compound  space group  case  functional  computed largest E_g near the Fermi energy [eV]  computed energy of the lowest unoccupied state relative to the highest occupied state [eV]  measured
hexagonal S1 Se1 Zr1  P6_3mc  neutral O_i, 24-atom host supercell  DFT (LDA)  0.639  0.639  undoped S1 Se1 Zr1 (alloy, P-3m1): band gap 1.32 eV (optical absorption)
orthorhombic Cl2 H2 Mo1 O3  Pmn2_1  Nb_Mo, 1 of 4 replaced  DFT (LDA)  1.887  0.000  -